- γ-CuBr in F-43m: DFT-PBE atomic volume 23.5 Å³ per atom [expt.: volume = 23.09 Å³/atom (diffraction)]